Computed values

r²SCAN gives AuCu3-type ScGa3 a unit-cell edge length a of 4.083 Å, a theoretical density of 6.199 g/cm³ and a ⟨dNN⟩ of 2.887 Å. Experimentally, ScGa3 (Pm-3m) has a = 4.092 Å (cubic AuCu3-type, powder X-ray diffraction).
rev-vdW-DF2 predicts that Ga2AlBN4 (P3m1) has a unit-cell edge length a of 2.960 Å, a cell parameter along the c axis of 9.758 Å, a theoretical density of 5.232 g/cm³ and a ⟨dNN⟩ of 1.780 Å.
GGA-PBE predicts that NbMnCo (Amm2, no. 38) has a unit-cell edge length a of 7.936 Å, a b of 4.776 Å and a cell parameter along the c axis of 8.233 Å.
GGA-PBEsol gives Al2PAs (P-4m2, no. 115) a unit-cell edge length a of 3.941 Å, a cell parameter along the c axis of 5.575 Å, a theoretical density of 3.065 g/cm³ and a ⟨dNN⟩ of 2.400 Å.
GGA-PBE gives TaW5N6 (Cm, no. 8) a unit-cell edge length a of 7.644 Å, a b of 2.883 Å, a cell parameter along the c axis of 11.56 Å, a theoretical density of 15.71 g/cm³, a ⟨dNN⟩ of 2.191 Å and a lattice parameter β (conventional cell) of 100.6 °.
GGA-PBEsol predicts that SnSi3O8 (C2/m, no. 12) (at 3 GPa) has a unit-cell edge length a of 8.534 Å, a b of 5.669 Å, a cell parameter along the c axis of 4.341 Å, a theoretical density of 5.236 g/cm³, a ⟨dNN⟩ of 1.803 Å and a shortest center-to-vertex distance in the Sn coordination polyhedron of 2.002 Å.
r²SCAN predicts that ScAl3N4 (Cm, no. 8) (-1% biaxial strain in the (100) plane) has a unit-cell edge length a of 21.10 Å, a b of 3.171 Å, a cell parameter along the c axis of 5.552 Å, a theoretical density of 3.368 g/cm³, a ⟨dNN⟩ of 1.900 Å and a shortest center-to-vertex distance in the N coordination polyhedron of 1.832 Å.
PBE+D3(BJ) gives Hf2Br3Cl3 (Cm, no. 8) a unit-cell edge length a of 6.037 Å, a b of 10.92 Å, a cell parameter along the c axis of 6.365 Å, a theoretical density of 5.564 g/cm³, a ⟨dNN⟩ of 2.537 Å and a lattice parameter β (conventional cell) of 90.40 °.
GGA-PBE predicts that CdZn5O6 (Cm, no. 8) (-1.5% biaxial strain in the (010) plane) has a unit-cell edge length a of 12.07 Å, a b of 3.382 Å, a cell parameter along the c axis of 7.803 Å, a theoretical density of 5.770 g/cm³, a ⟨dNN⟩ of 2.002 Å and a shortest center-to-vertex distance in the O coordination polyhedron of 1.963 Å.
GGA-PBEsol gives MgCdS2 (P3m1) (-3% uniaxial strain along [11-20]) a unit-cell edge length a of 4.088 Å, a cell parameter along the c axis of 6.628 Å, a theoretical density of 3.557 g/cm³, a ⟨dNN⟩ of 2.462 Å, a shortest center-to-vertex distance in the Cd coordination polyhedron of 2.507 Å and a longest center-to-vertex distance in the Cd coordination polyhedron of 2.521 Å.
GGA-PBE gives Sr2InSbN4 (C2/m) (+1.5% biaxial strain in the (001) plane) a unit-cell edge length a of 11.96 Å, a b of 3.510 Å, a cell parameter along the c axis of 5.914 Å, a theoretical density of 6.386 g/cm³, a ⟨dNN⟩ of 2.336 Å and a shortest center-to-vertex distance in the In coordination polyhedron of 2.341 Å.
GGA-PBEsol gives O3-LiNiO2 (+0.8% biaxial strain in the (0001) plane) a unit-cell edge length a of 2.881 Å, a cell parameter along the c axis of 13.91 Å, a theoretical density of 4.865 g/cm³, a ⟨dNN⟩ of 1.991 Å, a shortest center-to-vertex distance in the Ni coordination polyhedron of 1.951 Å and a longest center-to-vertex distance in the Ni coordination polyhedron of 1.951 Å. Experimentally, unstrained LiNiO2 (R-3m) has a density of 4.78 g/cm³. Experimentally, unstrained LiNiO2 (α-NaFeO2 type, R-3m) has a = 2.878, c = 14.19 Å.
PBE+U predicts that Ba3FeO4F (I4/mcm, no. 140) has a unit-cell edge length a of 7.289 Å and a cell parameter along the c axis of 11.92 Å.
rev-vdW-DF2 gives NbWS4 (P-3m1, no. 164) a unit-cell edge length a of 3.244 Å, a cell parameter along the c axis of 24.51 Å, a theoretical density of 6.021 g/cm³ and a ⟨dNN⟩ of 2.445 Å.
GGA-PBEsol gives TaNbO5 (I4mm, no. 107) a unit-cell edge length a of 5.239 Å, a cell parameter along the c axis of 9.597 Å, a theoretical density of 4.462 g/cm³ and a ⟨dNN⟩ of 1.903 Å.
GGA-PBE gives Si5P6O25 (R-3) (+3.6% biaxial strain in the (0001) plane) a unit-cell edge length a of 8.268 Å, a cell parameter along the c axis of 23.76 Å, a theoretical density of 2.571 g/cm³, a ⟨dNN⟩ of 1.569 Å, a shortest center-to-vertex distance in the Si coordination polyhedron of 1.605 Å and a longest center-to-vertex distance in the Si coordination polyhedron of 1.808 Å.